Simulation summary

MACE-MPA-0 (machine-learned potential) predicts that epsilon1-Cu3Ge [Pmmn] (-1.5% uniaxial strain along [001]) has an atomic volume of 12.8 Å^3/atom. DFT-HSE06 gives CaSnO3 [R3c] an E_form of -2.27 eV/atom. DFT-PBEsol gives cubic Sc2NiZn [Fm-3m, No. 225] a room-temperature resistivity of 28.6 μΩ·cm. MS1 predicts that orthorhombic K2VI3F [Immm, No. 71] (remark: doubtful: it includes the strain energy of another functional's geometry) has an E_form of -1.65 eV/atom. HISS predicts that delta-AuSn ([1-100] axis strained uniaxially by +3%) (remark: doubtful: the k-mesh, or the interpolation on it, may be too coarse; without LO-TO splitting) has a maximum zone-center phonon frequency (no LO-TO splitting) of 159 1/cm. SevenNet-l3i5 (machine-learned potential) gives tetragonal TaNb2Rh3 [P4/mmm, No. 123] an E_form of -0.41 eV/atom. DFT-r2SCAN predicts that tetragonal Mg2LaSi2 [P4/mmm, No. 123] has an E_form of -0.53 eV/atom. When V2O3 (R-3c) is measured, the volume is 9.86 Å³/atom (diffraction). PET-OMat-S (machine-learned potential) gives corundum-type divanadium trioxide an atomic volume of 10.7 Å^3/atom.